compound, space group, theory, remark, energy of formation [eV/atom], measured
TiTaSi₄ (titanium tantalum silicide), C2/m, WC, doubtful: it includes the strain energy of another functional's geometry, -0.50, -
ordered PbMo₀.₅W₀.₅O₄, I4̄, rSCAN, doubtful: it includes the strain energy of another functional's geometry, -2.06, -
TaMo, Cmmm, DFT-r2SCAN, -, -0.10, -
TiCo, R-3m, DFT (LDA), doubtful: it includes the strain energy of another functional's geometry, -0.40, "TiCo (Pm-3m): formation enthalpy = -82.6 kJ/mol (298 K, direct synthesis calorimetry)"
In₃AsSb₂, P3m1, DFT (LDA), doubtful: it includes the strain energy of another functional's geometry, -0.12, -
cuprite-structure silver oxide, -, DFT-r2SCAN, -, -0.15, formation enthalpy = -31.05 kJ/mol (298.15 K)
IrPtO₄ (iridium platinum oxide), Cmmm, DFT-PBE, -, -0.60, -
ordered MgZnSi₀.₅Ge₀.₅O₄, Imm2, DFT-PBE, -, -2.13, -
SrHfSbBi, R3m, optB88-vdW, doubtful: it includes the strain energy of another functional's geometry, -0.64, -
intermetallic LuZrPt₃Au, Cm, SevenNet-l3i5 (machine-learned potential), -, -1.03, -
ScGa₂AlO₆ (scandium gallium aluminum oxide), R3, DFT-r2SCAN, -, -2.79, -
ordered Hf₁.₅Ti₀.₅N, Amm2, revPBE, doubtful: it includes the strain energy of another functional's geometry, -1.23, -